DFT results

r²SCAN gives HfNbO4 (space group I41md) a mean linear thermal expansion coefficient at 300 K within the full quasi-harmonic approximation (r2SCAN) of 0.1 ppm/°C and a percentage of the positive CTE contribution offset by negative-Grüneisen modes at 300 K (r2SCAN) of 93 %.
r²SCAN predicts that olivine-type Cd2GeO4 has a mean linear thermal expansion coefficient at 300 K within the full quasi-harmonic approximation (r2SCAN) of 8.2 ppm/°C and a percentage of the positive CTE contribution offset by negative-Grüneisen modes at 300 K (r2SCAN) of 7 %.
r²SCAN predicts that rock-salt HfN (space group Fm-3m) has a mean linear thermal expansion coefficient at 300 K within the full quasi-harmonic approximation (r2SCAN) of 7.1 ppm/°C and a percentage of the positive CTE contribution offset by negative-Grüneisen modes at 300 K (r2SCAN) of 0.00 %. When HfN (Fm-3m) is measured, the linear thermal expansion coefficient is 6.9 10⁻⁶/K (293 to 1373 K, porosity 3.1%).
r²SCAN gives BaGe4O9 (space group P321) a mean linear thermal expansion coefficient at 300 K within the full quasi-harmonic approximation (r2SCAN) of 5.2 ppm/°C and a percentage of the positive CTE contribution offset by negative-Grüneisen modes at 300 K (r2SCAN) of 1 %.
r²SCAN gives orthorhombic perovskite AlO3Sc a mean linear thermal expansion coefficient at 300 K within the full quasi-harmonic approximation (r2SCAN) of 7.4 ppm/°C and a percentage of the positive CTE contribution offset by negative-Grüneisen modes at 300 K (r2SCAN) of 0.00 %. Experimentally, AlO3Sc (Pnma) has a linear thermal expansion coefficient of 9 10⁻⁶/K (283 to 1373 K, high-temperature X-ray powder diffraction).
r²SCAN gives Ba3In2O6 (space group I4/mmm) a mean linear thermal expansion coefficient at 300 K within the full quasi-harmonic approximation (r2SCAN) of 14.2 ppm/°C and a percentage of the positive CTE contribution offset by negative-Grüneisen modes at 300 K (r2SCAN) of 0.00 %.
r²SCAN predicts that MgO2Zn (space group P3m1) has a mean linear thermal expansion coefficient at 300 K within the full quasi-harmonic approximation (r2SCAN) of 4.5 ppm/°C and a percentage of the positive CTE contribution offset by negative-Grüneisen modes at 300 K (r2SCAN) of 22 %.
r²SCAN predicts that FeB-type HfSi has a mean linear thermal expansion coefficient at 300 K within the full quasi-harmonic approximation (r2SCAN) of 7.7 ppm/°C and a percentage of the positive CTE contribution offset by negative-Grüneisen modes at 300 K (r2SCAN) of 0.00 %.